DFT results

| Compound | Space group | Method | Volume per atom [Å^3/atom] | experiment |
|---|---|---|---|---|
| Al4PSb2As | I-4 | MACE-MPA-0 (machine-learned potential) | 25.4 | - |
| ZrCuSiP | P4/nmm | WC | 15.0 | - |
| Nb | Im-3m | AM05 | 17.4 | volume 18.07 Å³/atom (diffraction) |
| CdZn4Se5 | Cm | r2SCAN+rVV10 | 23.6 | - |